Q: What does RPBE give for the (001) surface of NbS2 (space group I41/amd) (11.9 Å film) (remark: doubtful)?
A: The density of states within about 0.2 eV of the Fermi energy is 0.381 states/eV per atom.

Task: estimate the PBE+D3(BJ) result for a freestanding sheet of ordered Hf$_{0.5}$Zr$_{0.5}$SnS$_{4}$ (space group Pm) (1 layer).
Answer: energy of cleavage 0.35 J/m^2

Q: What does PBE+D3(BJ) give for a freestanding sheet of PtS$_{4}$Sn (space group P2/m) (2 layers)?
A: The energy of cleavage is 0.44 J/m^2.

Task: estimate the rVV10 result for a sheet of SnO (space group Pmn21) (4 layers).
Answer: computed E$_{g}$ (direct) 2.181 eV
Experiment gives bulk SnO (P4/nmm) a smallest direct gap of 2.27 eV.

Task: estimate the DFT-PBEsol result for In substituting for Zn in Cu2ZnGeTe4 (space group I-42m) (1 in 4).
Answer: computed E$_{gap}$ (HOMO-LUMO) 0.000 eV

Task: estimate the DFT-PBEsol result for the (001) surface of aragonite-type CO$_{3}$Sr (12.6 Å film).
Answer: E$_{surf}$ 0.63 J/m^2

Q: What does MACE-MPA-0 (machine-learned potential) give for a neutral native cobalt interstitial in thiospinel Co$_{2}$S$_{4}$Zn (28-atom cell, from the pure elements)?
A: The formation energy is 0.95 eV.

Task: estimate the PET-OMat-S (machine-learned potential) result for ordered Ga$_{0.25}$Al$_{0.75}$Sb$_{0.25}$As$_{0.75}$ (space group Amm2).
Answer: E$_{form}$ -0.33 eV/atom

Q: What does DFT-PBE give for ordered GaP$_{0.25}$As$_{0.5}$Sb$_{0.25}$ (space group Cm)?
A: The shortest interatomic distance d$_{min}$ is 2.379 Å.

Task: estimate the PBE+U result for the (001) surface of rutile-type F$_{2}$V (4.9 Å film) (remark: doubtful: it includes the strain energy of another functional's geometry).
Answer: E$_{surf}$ 1.10 J/m^2

Task: estimate the PBE+D3(BJ) result for the (110) surface of cubic GaP (9.6 Å film) (remark: doubtful: it includes the strain energy of another functional's geometry).
Answer: E$_{surf}$ 1.04 J/m^2
Experimentally, the (110) surface of GaP (F-43m) has a surface energy of 1.5 J/m² (single crystal, (110) face, indentation bend fracture).

Q: What does PBE+D3(BJ) give for a neutral Br vacancy in RuIrBr6 (space group P-31m) (24-atom cell, from the pure elements)?
A: The formation energy is 2.39 eV.

Task: estimate the DFT-PBEsol result for the (11-20) surface of YScAl2N4 (space group R-3m) (6.2 Å film).
Answer: ⟨d$_{NN}$⟩ 1.947 Å, separation of the film's two opposite outermost atomic planes 5.344 Å and shortest interatomic distance d$_{min}$ 1.853 Å

Q: What does DFT-PBEsol give for silicon substituting for aluminum (next to 4 As) in ordered AlP$_{0.6}$As$_{0.4}$ (space group I$\bar{4}$m2) (1 in 25)?
A: The ΔE$_{sub}$ is 1.51 eV.

Task: estimate the DFT-HSE06 result for ordered InP$_{0.75}$Sb$_{0.25}$ (space group I$\bar{4}$2m).
Answer: computed bandgap 0.99 eV

Q: What does DFT (LDA) give for a sheet of Sb2Se3 (space group Pnma) (2 layers)?
A: The ionisation energy is 5.11 eV.
In the lab, Sb2Se3 (orthorhombic, Pbnm setting, Pnma) shows an ionisation energy of 5.13 eV ((100) face, XPS valence band edge and secondary electron cut-off).